Simulation summary

Task: estimate the DFT-PBEsol result for Zn2BiNbN4 (Pm, monoclinic) (+1.5% biaxial strain in the (010) plane).
Answer: volume 13 Å³ per atom

Task: estimate the r2SCAN+rVV10 result for In3GaAs4 (Pmm2).
Answer: volume 27 Å³ per atom

Q: What does MACE-MPA-0 (machine-learned potential) give for In2GaAs3 (Imm2, orthorhombic)?
A: The volume is 28 Å³ per atom.

Task: estimate the PET-OMat-S (machine-learned potential) result for YScTaNbO8 (P2, monoclinic) (-1.2% uniaxial strain along [001]).
Answer: volume 13 Å³ per atom

Task: estimate the PW91 result for HfWO5 (I4mm).
Answer: volume 20 Å³ per atom

Task: estimate the PBE+D3(BJ) result for Re2WMoTe8 (Pm, monoclinic).
Answer: volume 24 Å³ per atom

Task: estimate the CHGNet 0.3.0 (machine-learned potential) result for monoclinic Ba2BiTaO6.
Answer: volume 16 Å³ per atom

Q: What does DFT-PBEsol give for Zr2Si3C3Sn2 (P3m1, trigonal) (at 4 GPa)?
A: The volume is 16 Å³ per atom.

Task: estimate the DFT (LDA) result for Ta3Ag3Sn2 (P4mm, tetragonal).
Answer: volume 18 Å³ per atom

Q: What does DFT-PBE give for Sn2Bi2SeTe4 (Cm)?
A: The volume is 35 Å³ per atom.

Experimentally, LiNbO3 (R-3c) has a volume of 10.29 Å³/atom (diffraction).
Task: estimate the PET-OMAD-S (machine-learned potential) result for paraelectric LiNbO3.
Answer: volume 11 Å³ per atom

Task: estimate the GFN1-xTB (tight binding) result for W3ReS8 (P-6m2, hexagonal) (remark: doubtful: it relaxed to a cell whose proportions differ from the given one's by over 8%).
Answer: volume 17 Å³ per atom

Task: estimate the DFT-PBEsol result for Ni6GeSi5 (Pmm2, orthorhombic).
Answer: volume 12 Å³ per atom

Q: What does DFT-PBE give for InGaZnO4 (R3m, rhombohedral) (-1.5% biaxial strain in the (0001) plane)?
A: The volume is 12 Å³ per atom.

Task: estimate the DFT-PBE result for K2Na2H4SeS3 (Cm, monoclinic).
Answer: volume 22 Å³ per atom

Task: estimate the DFT-PBEsol result for Hf4CN2 (Cmme, orthorhombic) (+1.6% biaxial strain in the (001) plane).
Answer: volume 14 Å³ per atom

Task: estimate the DFT-PBEsol result for SrBaTi2O6 (Pmm2, orthorhombic).
Answer: volume 12 Å³ per atom

Q: What does DFT-PBE give for CuAu-ordered In0.5Ga0.5Sb (P-4m2, tetragonal) (+1% biaxial strain in the (001) plane)?
A: The volume is 34 Å³ per atom.

Task: estimate the MACE-MPA-0 (machine-learned potential) result for SrTi2GeO6 (P4/mmm, tetragonal) (at 2 GPa).
Answer: volume 12 Å³ per atom

Task: estimate the MACE-MPA-0 (machine-learned potential) result for MgAl2HfO6 (P-3m1, trigonal).
Answer: volume 11 Å³ per atom

Q: What does DFT-PBE give for PbGe3 (P-6m2, hexagonal)?
A: The volume is 28 Å³ per atom.

Experiment gives unstrained SiO2 (P3121) a volume of 12.56 Å³/atom (diffraction).
Q: What does non-SCC DFTB (tight binding) give for SiO2 (Fddd, orthorhombic) (+1.2% uniaxial strain along [001])?
A: The volume is 13 Å³ per atom.

As measured, TiO2 (P42/mnm) has a volume of 10.41 Å³/atom (diffraction).
Task: estimate the DFT-PBEsol result for rutile TiO2 (P42/mnm, tetragonal).
Answer: volume 10 Å³ per atom

Task: estimate the PBE+D3 result for ordered AlAs0.5Sb0.5 (P-4m2, tetragonal).
Answer: volume 26 Å³ per atom